DFT results

ZnMgSe$_2$ (No. 160); PBE; lowest optical phonon at the zone centre (negative if imaginary) 53.80 cm⁻¹
strontium titanium trioxide (SrTiO$_3$) (No. 38); HSEsol; calculated band gap 3.41 eV; vs observed: SrTiO3 (perovskite, Pm-3m): band gap 3.27 eV
CoMnNb$_2$Sb$_2$ (No. 160); SevenNet-0 (machine-learned potential); volume 17.9 Å³ per atom
AlInLi$_2$ (No. 225); PBE; lowest optical phonon at the zone centre (negative if imaginary) 135.1 cm⁻¹
TaTiC$_2$ (No. 59); PBEsol (remark: without LO-TO splitting); highest zone-center phonon 672 cm⁻¹
GaSc$_2$YN$_4$ (No. 139); r²SCAN+D3(BJ); volume 11.7 Å³ per atom
TiSiC$_2$ (No. 186), +3% uniaxial strain along [0001], other dimensions held; GW (G0W0 from PBE); calculated band gap 1.62 eV
Sr2InTaO6 (P4/mmm); LDA (remark: doubtful: it includes the strain energy of another functional's geometry); formation energy -2.96 eV per atom
Ga$_6$TeSe$_2$S$_3$, 2D sheet; LDA; hole mass (harmonic mean over directions) 2.560 m_e
Nb4AsP3 (C2); PET-OMAD-S (machine-learned potential); lowest optical phonon at the zone centre (negative if imaginary) 129.2 cm⁻¹
TiSiO4 (Pmc21); LDA (remark: doubtful: it includes the strain energy of another functional's geometry); formation energy -3.09 eV per atom
SnSi$_2$ (No. 119), -1.6% biaxial strain in the (110) plane; GFN1-xTB (tight binding); volume 24.8 Å³ per atom